First-principles data

## Pb7S3Se4 (C2/m), neutral Se-on-S antisite (site 2 of 2), 42-atom cell
r2SCAN meta-GGA results
calculated widest gap near the Fermi level: 0.646 eV
calculated gap between filled and empty levels: 0.646 eV

## rhombohedral lanthanum aluminum oxide, Ni_Al center, 12.5% Ni-doped
sX-LDA results
calculated widest gap near the Fermi level: 4.374 eV
calculated gap between filled and empty levels: 0.000 eV
net spin moment of the cell: 1 μB
largest spin moment on one atom: 1.607 μB
experimental value: undoped LaAlO3 (R-3c): band gap 5.6 eV (single crystal, optical measurement)

## AlScMgO4 (Imma)
HSE06+SOC results
calculated widest gap near the Fermi level: 5.537 eV
calculated gap between filled and empty levels: 5.537 eV

## ZnLa2BaO5 (I4/mcm), Ca_Ba center, 1/4 substitution
M06-HF results
calculated widest gap near the Fermi level: 11.66 eV
calculated gap between filled and empty levels: 11.66 eV
experimental value: ZnLa2BaO5 (I4/mcm): optical gap 4.7 eV (roughly, from a Tauc plot for an indirect gap, at an unstated temperature, by diffuse reflectance, on a powder)

## B6P5Sb (Cm)
vdW-DF3-opt2 results
calculated widest gap near the Fermi level: 0.562 eV
calculated gap between filled and empty levels: 0.562 eV

## ZrCa6Se8 (Fm-3m), neutral v_Se center (5-fold site), 30-atom supercell
HSE06 hybrid DFT results
remark: doubtful: the moment doesn't fit the electron count, so bands are partly filled on this k-mesh
calculated widest gap near the Fermi level: 1.681 eV
calculated gap between filled and empty levels: 0.000 eV
net spin moment of the cell: 1.5 μB
largest spin moment on one atom: 0.215 μB

## SeO2 (P212121), S substituting for Se, 1 in 8
HSE06+D3 results
calculated widest gap near the Fermi level: 4.563 eV
calculated gap between filled and empty levels: 4.563 eV

## cubic BZO (Pm-3m), neutral F_i center, 40-atom supercell
TASK results
calculated widest gap near the Fermi level: 3.141 eV
calculated gap between filled and empty levels: 0.888 eV
experimental value: undoped BaZrO3 (cubic perovskite, Pm-3m): band gap 5.3 eV

## dizinc titanate (Zn2TiO4) (Fd-3m), neutral Ti_Zn center, 28-atom supercell
DD-PBE0 results
calculated widest gap near the Fermi level: 2.954 eV
calculated gap between filled and empty levels: 0.000 eV
net spin moment of the cell: 2 μB
largest spin moment on one atom: 0.982 μB
experimental value: undoped Zn2TiO4 (cubic inverse spinel, Fd-3m): optical gap 3.56 eV (direct Tauc plot, phase assigned within multiphase powder, diffuse reflectance Tauc plot)

## Cr2ZnBaO8 (R-3), neutral v_O center (2-fold site), 36-atom supercell
DD-r2SCANH results
calculated widest gap near the Fermi level: 3.550 eV
calculated gap between filled and empty levels: 3.550 eV
net spin moment of the cell: 2 μB
largest spin moment on one atom: 1.681 μB

## Cd5ZnO6 (C2/m), H substituting for O (site 1 of 2), 1 in 18
HSE06 hybrid DFT results
calculated widest gap near the Fermi level: 1.612 eV
calculated gap between filled and empty levels: 0.000 eV
experimental value: Cd5ZnO6 (alloy, Fm-3m): optical gap 2.88 eV (film, optical absorption)

## KBa2TlI6 (R3), Na substituting for Ba (site 1 of 2), 1 in 8
HSE06 hybrid DFT results
calculated widest gap near the Fermi level: 3.876 eV
calculated gap between filled and empty levels: 0.644 eV
net spin moment of the cell: 1 μB
largest spin moment on one atom: 0.254 μB